Be6Te5O in P31m by PET-OMAD-S (machine-learned potential) → shear modulus (Hill average) 45.50 GPa, Young's modulus (Hill average) 112.0 GPa, highest zone-centre vibration of the computed cell 615.7 cm⁻¹, energy of mixing from BeO and BeTe in the P63mc structure 176.8 meV/atom, Poisson's ratio (Hill average) 0.231, longitudinal speed of sound in a polycrystal 4.988 km/s
BaPbMo2O8 in I-4 by r2SCAN meta-GGA → volume 16 Å³/atom
AgBO2 in C2/m by DFT-LDA → volume 11 Å³/atom
La2Co4Si3Ge in Amm2 by DFT (PBEsol) (remark: doubtful: it relaxed to a cell whose proportions differ from the given one's by over 8%) → bulk modulus 129 GPa
beta-NbNO by r2SCAN+D3(BJ)-ATM → mean electronic relative permittivity 9.400, long-wavelength refractive index (mean over directions) 3.066
Mg2PtZn in P4/mmm by DFT (PBEsol) (remark: without LO-TO splitting) → top optical phonon 316 cm-1
Al7PSb6 in I-4m2 by SOGGA11 → volume 28 Å³/atom
monoclinic SrC2 by r2SCAN meta-GGA → lowest optical phonon at the zone centre (negative if imaginary) 69.10 cm⁻¹
K2PbBi2 in Ibam by r2SCAN meta-GGA → theoretical band gap 0.0 eV
RbNaZnO2 in C2/c by SevenNet-0 (machine-learned potential) (remark: without LO-TO splitting) → top optical phonon 493 cm-1
ZrSnSSe3 in P3m1, at 0.5 GPa by DFT-LDA → theoretical smallest direct gap 0.885 eV
MgZnCd2Se4 in Cm by r2SCAN meta-GGA → density 4.928 g/cm³, mean distance to the nearest neighbour 2.534 Å, lattice constant a 14.00 Å, lattice constant b 4.209 Å, lattice constant c 7.322 Å, β of the conventional cell 99.87 °
MgIn2Se4 in P-42m by r2SCAN-L → volume 29 Å³/atom
Hg2Zn4S3Te3 in P3m1 by DFT (PBEsol) → bulk modulus 55 GPa
ordered Ba0.8Ca0.2Se in R-3m by MACE-MPA-0 (machine-learned potential) (remark: without LO-TO splitting) → top optical phonon 200 cm-1
Hf2Zr2CN3 in Pmm2, keeping the Hf2Ti2CN3 lattice by WC → density of states within about 0.2 eV of the Fermi level 0.270 states/eV per atom
Sc2GeTe in P63/mmc, +3.6% uniaxial strain along [11-20] by DFT-LDA → density of states within about 0.2 eV of the Fermi level 0.218 states/eV per atom
Zr3TiSi4 in Pm by AM05 (remark: doubtful: it includes the strain energy of another functional's geometry) → energy of formation -1.0 eV/atom
W2TiB2 in P4/mbm by MS1 → volume 11 Å³/atom
AgBiOSe in P4/nmm, biaxially strained by +3% in the (110) plane, cell otherwise fixed by HSE06 hybrid DFT → theoretical band gap 0.9 eV; vs lab value: unstrained AgBiOSe (P4/nmm): band gap = 0.95 eV (powder, diffuse reflectance)
TaMoW2 in Fm-3m by DFT (PBEsol) → energy of formation -0.1 eV/atom
cubic ZrO2 in Fm-3m by r2SCAN meta-GGA → volume 11 Å³/atom; vs lab value: volume = 11.34 Å³/atom (diffraction)
V2Pb in I4/mmm, keeping the Ta2Pb lattice by vdW-DF3-opt1 → theoretical band gap 0.0 eV
RbNaCdF6 in P312, [11-20], [0001] shear strain component = +4.5% by DFT (PBEsol) (remark: without LO-TO splitting) → top optical phonon 448 cm-1